DFT results

Crystal; Space group; System; Method; Remark; Atomic volume [Å^3/atom]; expt.
hexagonal CrNbS4; P-6m2; -0.5% biaxial strain in the (0001) plane; rVV10; doubtful; 18.2; -
IrNiGe2; Pmn21; -; PET-OMat-S (machine-learned potential); -; 15.0; -
orthorhombic TaWMo2P4; Pmm2; -1.6% biaxial strain in the (001) plane; PBE; -; 14.6; -
monoclinic WV5N6; C2/m; -; MACE-MPA-0 (machine-learned potential); -; 9.1; -
TiFeAs; P-62m; -; PBE; -; 13.9; -
orthorhombic HoNiAl4; Cmcm; -; PBE; -; 17.2; -
monoclinic TeMoN3F3; Cm; -; PET-OMat-S (machine-learned potential); -; 25.1; -
Na3AuBr4; I4/mmm; -; PET-OMat-S (machine-learned potential); -; 26.6; -
AlGaN2; R-3m; -; revPBE; -; 9.3; -
monoclinic ZrSi5Ge6; C2; -; SevenNet-l3i5 (machine-learned potential); -; 22.9; -
Ag; Fm-3m; at 2 GPa; PBEsol; -; 16.4; Ag (Fm-3m) at ambient pressure: volume = 17.05 Å³/atom (293 K, diffraction)
Ca2Au2Pb; P4/mbm; +1% uniaxial strain along [110]; PBEsol; -; 24.4; unstrained Ca2Au2Pb (P4/mbm): volume = 24.72 Å³/atom (293 K, diffraction)
alpha-GeTe; R3m; -0.8% biaxial strain in the (0001) plane; PBE; -; 27.7; unstrained GeTe (Fm-3m): volume = 27.16 Å³/atom (diffraction)
monoclinic NbMoPt2; Pm; -; PBEsol; -; 15.5; -
monoclinic WMoP2As2; Cm; -; PBEsol; -; 15.6; -
PbTeO3; P21/m; -1% uniaxial strain along [010]; r2SCAN; -; 17.6; unstrained PbTeO3 (C2/c): volume = 17.79 Å³/atom (diffraction)